perovskite RbVF₃; r²SCAN+D3(BJ); volume 14 Å³/atom; vs observed: volume 14.63 Å³/atom (diffraction)
Ag2 S2 Se1 Sn1 (Cmc2₁); r2SCAN (remark: without LO-TO splitting); highest-frequency Γ mode without LO–TO splitting 358 1/cm
Ge2Si3C3 (P3m1), +1.5% shear strain between [11-20] and [1-100]; PBEsol; minimum optical phonon frequency ω_min at the Γ point (imaginary modes negative) 45.68 1/cm
CuCd2GaS4 (I-4), on the lattice of CuHg2GaS4; r2SCAN; average distance from each atom to its closest neighbor 2.368 Å; mean distance d_avg of the 4 nearest atoms from the Cd site 2.556 Å
C4 Nb2 Si1 Ti1 (P3m1), +1.6% axial strain in the [112̄0] direction; PBEsol; near-Fermi-level density of states (DOS, window half-width ≈ 0.2 eV) 0.369 states/eV per atom; strain energy Es 0.962 meV atom⁻¹; uniaxial tensile stress (negative in compression) 1.369 GPa
Al1 C2 Cs1 O4 S2 (P1̄); HSE06; ΔHf -1.4 eV per atom
Ag1 Al4 Mg1 (C2/m), +2.4% (001) biaxial strain, out-of-plane dimension fixed; HSE06; minimum optical phonon frequency ω_min at the Γ point (imaginary modes negative) 62.74 1/cm
CoSi (Pnma); HSE06; minimum optical phonon frequency ω_min at the Γ point (imaginary modes negative) 138.8 1/cm
C3 Ge2 Mo1 (P3m1); OFR2; calculated band gap Eg 0.0 eV
Pt2 S2 Se4 Sn1 (C2); HSE06+D3(BJ); volume 21 Å³/atom
Se3 Sn2 (R3̄m); r²SCAN+rVV10; minimum optical phonon frequency ω_min at the Γ point (imaginary modes negative) 45.73 1/cm
F1 H2 K2 Na1 (Cm), under biaxial strain of -1.2% in the (001) plane; PBEsol; volume 18 Å³/atom
Li1 Te2 Y1 (P3m1); DD-r²SCANH; calculated lowest direct band-gap energy E_dir 3.189 eV
Ge2 Pt1 (Fm3̄m); r2SCAN; ΔHf -0.3 eV per atom
2H-TaS₂ (P6₃/mmc), under biaxial strain of +3% in the (0001) plane; rVV10; near-Fermi-level density of states (DOS, window half-width ≈ 0.2 eV) 0.944 states/eV per atom; strain energy Es 26.21 meV atom⁻¹; average in-plane normal stress (+ tensile, − compressive) 6.691 GPa
BaIr2As2 (I4/mmm); vdW-DF3-opt2; near-Fermi-level density of states (DOS, window half-width ≈ 0.2 eV) 0.556 states/eV per atom